Simulation summary

With SCAN, we obtain for the (100) face of ordered AlP<sub>0.8</sub>As<sub>0.2</sub> (space group Imm2) (7.8 Å thick) (remark: doubtful: it includes the strain energy of another functional's geometry) a specific surface energy of 1.0 J/m². With GGA-PBE, we obtain for AuCuSn<sub>2</sub> (space group Pnnm) a density of electronic states g(E) within roughly 0.2 eV on either side of the Fermi level of 0.338 states/eV per atom. Calculations on an isolated sheet of Hf<sub>2</sub>SnS<sub>6</sub> with HSE yield an electron affinity (EA) of 5.1 eV. Calculations on a neutral Mg antisite on the Zn site (site 2 of 2) in ordered Mg<sub>0.25</sub>Cd<sub>0.25</sub>Zn<sub>0.5</sub>O (space group P3m1) (32-atom simulation cell, with respect to the elemental phases) with GGA-PBEsol yield a defect formation energy of -2.5 eV. Calculations on CaF2-type platinum dialuminide with r²SCAN (remark: doubtful) yield a density of electronic states g(E) within roughly 0.4 eV on either side of the Fermi level of 0.323 states/eV per atom. With GGA-PBEsol, we obtain for the (010) face of TiGeO<sub>4</sub> (space group Cmmm) (6.4 Å thick) a mean nearest-neighbour distance of 1.842 Å, a slab thickness between the outermost nuclei of 5.970 Å and a shortest nearest-neighbor distance of 1.791 Å. With SevenNet-0+D3(BJ) (machine-learned potential), we obtain for a neutral Ga antisite on the P site in ordered Al<sub>0.5</sub>Ga<sub>0.5</sub>P (space group P-4m2) (32-atom simulation cell, with respect to the elemental phases) a defect formation energy of 1.9 eV. Calculations on a Fe substitutional on Sn (site 1 of 2) in Ba<sub>2</sub>SrSn<sub>3</sub>O<sub>9</sub> (space group P4/mmm) (substitution level 1/6) with LAK yield a calculated largest energy gap near the Fermi level of 0.912 eV and a calculated HOMO-LUMO gap of 0.000 eV. With HSE06@PBE, we obtain for the (11-20) face of ordered Ga<sub>0.25</sub>Al<sub>0.75</sub>N (space group P3m1) (6.3 Å thick) an ionisation energy of 6.7 eV. Experimentally, Cd0.5Zn0.5S0.5Se0.5 (wurtzite, P63mc) has a band gap of 2.43 eV (film, 300 K, optical transmission). Calculations on CdZnSeS (space group I212121) with GGA-PBE yield a calculated band gap of 1.0 eV. With GGA-PBE, we obtain for the (11-20) face of AuCu<sub>2</sub> (space group P-3m1) (4.2 Å thick) a mean nearest-neighbour distance of 2.533 Å, a slab thickness between the outermost nuclei of 2.938 Å and a shortest nearest-neighbor distance of 2.417 Å. With GGA-PBEsol, we obtain for ordered Al<sub>0.25</sub>In<sub>0.5</sub>Ga<sub>0.25</sub>Te (space group I222) a density ρ of 6.182 g/cc, a mean nearest-neighbour distance of 2.862 Å, a lattice parameter a of 6.859 Å, a unit-cell parameter b of 8.058 Å, a c of 8.133 Å and an average distance from In to its 4 nearest neighbors of 3.102 Å. With r²SCAN, we obtain for ordered Sn<sub>0.25</sub>Si<sub>0.25</sub>Ge<sub>0.5</sub> (space group P3m1) (at a (0001) biaxial strain of +2%) a density of electronic states g(E) within roughly 0.4 eV on either side of the Fermi level of 0.071 states/eV per atom. With PET-OMat-S (machine-learned potential), we obtain for Fe<sub>2</sub>CoPd (space group P4/mmm) a B<sub>0</sub> of 170 GPa. Calculations on a Cd substitutional on In in indium(II) telluride (space group P6<sub>3</sub>/mmc) (substitution level 1/16) with PBE+D3(BJ) yield a lattice parameter a of 4.327 Å, a c of 17.46 Å, an average distance from the dopant site to its 4 nearest neighbors of 2.808 Å and a volumetric strain based on volume per atom of -0.772 %. As measured, undoped ZrO2 (phase not stated) has a band gap of 5.8 eV. With GGA-PBEsol, we obtain for a neutral Zr vacancy in zirconium oxide (space group Ccce) (24-atom supercell at +2% (110) epitaxial strain) a calculated largest energy gap near the Fermi level of 3.103 eV and a calculated HOMO-LUMO gap of 0.083 eV. With AM05, we obtain for TaMo<sub>2</sub>CrN<sub>4</sub> (space group P-6m2) a density of electronic states g(E) within roughly 0.4 eV on either side of the Fermi level of 0.462 states/eV per atom. Calculations on a neutral Sn vacancy (site 3 of 4) in Sn2GeSi (space group P3m1) (32-atom cell, from the pure elements) with LDA (remark: doubtful: it includes the strain energy of another functional's geometry) yield a defect formation energy of 2.9 eV. With PBE0@PBE, we obtain for the (010) face of ordered Hf<sub>0.5</sub>Zr<sub>0.5</sub>O<sub>2</sub> (space group Pc) (10.5 Å thick) an ionisation energy of 8.8 eV. In the lab, Ag2S (P21/c) shows an electron affinity of 3.66 eV. With GGA-PBE, we obtain for the (010) surface of Ag2S (space group Cmcm) (3.7 Å film) an electron affinity (EA) of 3.6 eV. Calculations on ordered SnSSe<sub>0.5</sub>Te<sub>0.5</sub> (space group Cm) with LDA yield a density of electronic states g(E) within roughly 0.4 eV on either side of the Fermi level of 0.204 states/eV per atom. With PBE+D3, we obtain for an isolated sheet of Al<sub>2</sub>PbGeI<sub>2</sub> (space group P3m1) (layer number N = 1) a ΔE<sub>f</sub> of -0.2 eV atom⁻¹. With WC, we obtain for the (100) face of PtAuSn<sub>8</sub> (space group C222) (6.4 Å thick) (remark: doubtful: the cells may differ in a second way, such as a distortion that only some of them made, so their differences needn't come from the stated change) a vacuum work function of 4.0 eV. With MACE-MPA-0 (machine-learned potential), we obtain for Ni<sub>2</sub>InSb (space group Pmn2<sub>1</sub>) a Voigt–Reuss–Hill shear modulus of 26.78 GPa and a Hill Young's modulus E<sub>H</sub> of 73.31 GPa. With GGA-PBEsol, we obtain for the (010) face of VCoCu (space group Imm2) (7.0 Å thick) a DOS(E<sub>F</sub>) of 1.342 states/eV per atom. With PBE+D3, we obtain for an isolated sheet of Bi<sub>2</sub>InSbTe<sub>3</sub>Se<sub>3</sub> an ionisation energy of 5.4 eV. With PET-OMAD-S (machine-learned potential), we obtain for the (11-20) face of ordered Cd<sub>0.5</sub>Hg<sub>0.5</sub>S<sub>0.5</sub>Se<sub>0.5</sub> (space group P3m1) (4.3 Å thick) a specific surface energy of 0.2 J/m². Calculations on a Ga substitutional on Zn in CaZn<sub>2</sub>Sb<sub>2</sub> (space group P-3m1) (substitution level 1/12) with GGA-PBE yield a substitution energy E<sub>sub</sub> of 0.5 eV. With PBE0@PBE, we obtain for the (11-20) face of ordered Cd<sub>0.25</sub>Zn<sub>0.75</sub>S<sub>0.5</sub>Se<sub>0.5</sub> (space group P3m1) (10.0 Å thick) an electron affinity (EA) of 3.5 eV. In the lab, CsI (Pm-3m) shows an ionisation energy of 6.4 eV (photoemission threshold). Calculations on the (110) face of rock salt caesium iodide (11.1 Å thick) with HSE06@PBE yield an ionisation energy of 5.8 eV. Calculations on YNi<sub>5</sub> (space group P6/mmm) with r²SCAN yield a total magnetic moment per atom of 0.3 μ_B/atom. Calculations on an isolated sheet of ordered Zr<sub>0.75</sub>Ti<sub>0.25</sub>Se<sub>2</sub> (space group Pmm2) (2 monolayers) with r²SCAN (remark: doubtful) yield an electron affinity (EA) of 5.6 eV.